Computed values

BaGe2Sn3 [P6/mmm, hexagonal]
functional: DFT-r2SCAN
calculated density: 6.228 g/cm3
⟨dNN⟩: 3.122 Å
cell parameter a: 6.474 Å
lattice constant c: 4.691 Å
avg. NN distance at the Ge site (6 neighbors): 2.999 Å

Co2RhNi3Mg6 [Immm, orthorhombic]
functional: DFT-r2SCAN
calculated density: 5.473 g/cm3
⟨dNN⟩: 2.596 Å
cell parameter a: 4.265 Å
unit cell dimension b: 6.033 Å
lattice constant c: 12.80 Å
avg. NN distance at the Mg site (14 neighbors): 2.785 Å

ordered In0.4Ga0.6N [I-4m2, tetragonal]
functional: DFT-r2SCAN
calculated density: 6.527 g/cm3
⟨dNN⟩: 2.002 Å
cell parameter a: 3.307 Å
lattice constant c: 23.68 Å
avg. NN distance at the N site (4 neighbors): 2.037 Å

LaNiAs [P63/mmc]
functional: DFT-r2SCAN
calculated density: 7.345 g/cm3
⟨dNN⟩: 2.653 Å
cell parameter a: 4.154 Å
lattice constant c: 8.248 Å
avg. NN distance at the Ni site (3 neighbors): 2.398 Å

CaMgScAg3 [I4/mmm, tetragonal]
functional: DFT-r2SCAN
calculated density: 5.685 g/cm3
⟨dNN⟩: 2.967 Å
cell parameter a: 4.901 Å
lattice constant c: 21.06 Å
Ca–neighbour distance averaged over the 14 closest atoms: 3.254 Å
Mg–neighbour distance averaged over the 14 closest atoms: 3.243 Å

Ag [R-3m, rhombohedral]
functional: DFT-PBEsol
calculated density: 10.74 g/cm3
⟨dNN⟩: 2.865 Å
cell parameter a: 2.869 Å
lattice constant c: 21.05 Å
avg. NN distance at the Ag site (12 neighbors): 2.868 Å
experimental value: Ag (cubic close-packed, Fm-3m): density = 10.5 g/cm³

CaCuIn5 [P4/mmm, tetragonal]
functional: DFT-r2SCAN
calculated density: 6.808 g/cm3
⟨dNN⟩: 2.917 Å
cell parameter a: 4.670 Å
lattice constant c: 7.579 Å
avg. NN distance at the Cu site (8 neighbors): 2.777 Å

Ca2GaNbO6 [I4/m, tetragonal]
functional: DFT-HSE06
calculated density: 4.891 g/cm3
⟨dNN⟩: 2.056 Å
cell parameter a: 5.424 Å
lattice constant c: 7.820 Å
avg. NN distance at the Ca site (12 neighbors): 2.743 Å

YCu3As2 [P-3m1, trigonal]
functional: DFT-r2SCAN
calculated density: 7.330 g/cm3
⟨dNN⟩: 2.550 Å
cell parameter a: 4.089 Å
lattice constant c: 6.716 Å
avg. NN distance at the As site (3 neighbors): 2.460 Å

ScZr3C [Pm-3m, cubic]
functional: DFT-r2SCAN
calculated density: 5.497 g/cm3
⟨dNN⟩: 2.512 Å
cell parameter a: 4.640 Å
avg. NN distance at the C site (6 neighbors): 2.320 Å

ordered Ba2LaAl0.5In0.5O [I4/mmm, tetragonal]
functional: DFT-r2SCAN
calculated density: 5.477 g/cm3
⟨dNN⟩: 2.859 Å
cell parameter a: 7.708 Å
lattice constant c: 10.22 Å
avg. NN distance at the Ba site (2 neighbors): 2.725 Å

scheelite-type CaMoO4 [I4_1/a, tetragonal]
functional: DFT-r2SCAN
calculated density: 4.274 g/cm3
⟨dNN⟩: 1.888 Å
cell parameter a: 5.226 Å
lattice constant c: 11.38 Å
avg. NN distance at the Ca site (8 neighbors): 2.454 Å
experimental value: density = 4.28 g/cm³ (scheelite), a = 5.228, c = 11.438 Å (tetragonal scheelite, powder XRD)